At the DFT (PBEsol) level, Pt2Si3 (space group P-3m1, #164) shows a ΔH_f of -0.40 eV per atom. According to revPBE, LuNi2 Laves phase has an average DOS within approximately ±0.2 eV of the Fermi level of 0.709 states/eV per atom. At the AM05 level, alpha-Ti (space group P63/mmc) (at 4.5 GPa) (remark: doubtful) shows a Fermi-surface average of v_F of 2.670 10⁵ m/s. At the DFT (r2SCAN) level, bcc rubidium (-1.6% biaxial strain in the (001) plane) (remark: doubtful: the k-mesh, or the interpolation on it, may be too coarse) shows a strain energy per atom of -0.251 meV/atom and a mean in-plane normal stress in the tension-positive convention of 0.017 GPa. According to DFT-LDA, Na4HI3 (space group Pm-3m, #221) has a CBM effective mass of 0.39 m_e. At the DFT (PBE) level, thallium(I) hexafluorosilicate (space group Fm-3m, #225) shows a CBM effective mass of 0.56 m_e. At the PBE+D3(BJ) level, cubic lithium antimonide (at 4.5 GPa) shows an average volume per atom of 14.7 Å³/atom. Experiment gives Li3Sb (Fm-3m) at ambient pressure a volume of 17.75 Å³/atom (diffraction). According to DFT (PBEsol), AuAg2In (space group P-3m1) has a cell length a of 3.010 Å, a c-axis length of 9.283 Å, a density of 12.03 g/cc and an average distance from each atom to its closest neighbor of 2.872 Å. According to PET-OMAD-S (machine-learned potential), B4AsN3 (space group P-43m, #215) has an average volume per atom of 7.7 Å³/atom. According to PET-OMAD-S (machine-learned potential), W2AlN (space group P6_3/mmc, #194) has a Voigt–Reuss–Hill shear modulus of 95.03 GPa, an E_Hill of 252.8 GPa, an elastic stiffness coefficient c11 of 372.9 GPa, an elastic stiffness coefficient c12 of 203.9 GPa, an elastic stiffness coefficient c13 of 167.8 GPa and an elastic stiffness coefficient c33 of 408.3 GPa. According to DFT (PBEsol), CsCl-type BeNi has an average volume per atom of 8.6 Å³/atom. At the PET-MAD-S 1.6 (machine-learned potential) level, TiZrC2 (space group I41/amd) shows a bulk modulus B of 216 GPa. According to DFT (PBEsol), white tin (tin) (-0.8% biaxial strain in the (001) plane) has an average DOS within approximately ±0.2 eV of the Fermi level of 0.460 states/eV per atom, a Fermi-surface average of v_F of 12.96 10⁵ m/s, an orientationally averaged unscreened plasma frequency of 9.145 eV, a bare in-plane plasma frequency ω_p,ab of 9.433 eV, a Drude ħω_p (c-axis component) of 8.540 eV and a directionally averaged resistivity–mean free path product of 8.279 10⁻¹⁶ Ω m². According to RPBE, ordered Hf0.25Zr0.5Ti0.25N (space group P4/mmm, #123) has an average DOS within approximately ±0.2 eV of the Fermi level of 0.403 states/eV per atom. According to PET-OMAD-S (machine-learned potential), otavite (cadmium carbonate) (space group R-3c, #167) has an average volume per atom of 11.4 Å³/atom. As measured, it has a volume of 11.39 Å³/atom (diffraction). According to DFT (PBEsol), ordered Sc0.5Ga0.5N (space group R-3m, #166) (on the lattice of ScInN2) has an elastic stiffness coefficient c11 of 258.7 GPa, an elastic stiffness coefficient c12 of 64.05 GPa, an elastic stiffness coefficient c13 of 10.06 GPa, an elastic stiffness coefficient c33 of 294.6 GPa and an elastic stiffness coefficient c44 of 21.55 GPa. At the RPBE level, α-tantalum hemicarbide (space group P-3m1, #164) (-3.6% biaxial strain in the (0001) plane) (remark: doubtful) shows a Fermi-surface average of v_F of 4.057 10⁵ m/s. At the DFT (PBEsol) level, NiCuSn2 (space group P-3m1, #164) shows a phonon-limited in-plane resistivity ρ_ab at 300 K of 5.555 micro-ohm cm, an e-ph resistivity at 300 K (I ∥ c) of 10.12 micro-ohm cm, an electron-phonon coupling parameter of 0.275 and a 300 K electron mean free path of 15.31 nm. At the PET-OMAD-S (machine-learned potential) level, anatase titania shows a bulk modulus B of 190 GPa. In experiments on TiO2 (I41/amd), the bulk modulus is 183 GPa (anatase). According to DFT (PBE), Ge2SiC (space group P-4m2, #115) (-3% uniaxial strain along [001]) has an average DOS within approximately ±0.2 eV of the Fermi level of 0.050 states/eV per atom. According to DFT (PBEsol), MoGe (space group P-6m2, #187) has a density of 9.002 g/cc, an average distance from each atom to its closest neighbor of 2.559 Å, a cell length a of 3.168 Å, a c-axis length of 3.578 Å and an average nearest-neighbor distance at the 6-coordinate Ge site of 2.559 Å. According to DFT (PBEsol), L12 TaRh3 (space group Pm-3m, #221) has a bulk modulus B of 294 GPa. According to DFT (PBE), diruthenium phosphide (space group Fm-3m, #225) (remark: without LO-TO splitting) has a top zone-centre optical mode of 353 cm-1. According to optB86b-vdW, cesium hexaiodotellurate (space group Fm-3m, #225) (+2.4% biaxial strain in the (001) plane) has a calculated electronic band gap of 1.18 eV. When unstrained Cs2TeI6 (Fm-3m) is measured, the optical gap is 1.59 eV (approximate, UV-visible diffuse reflectance).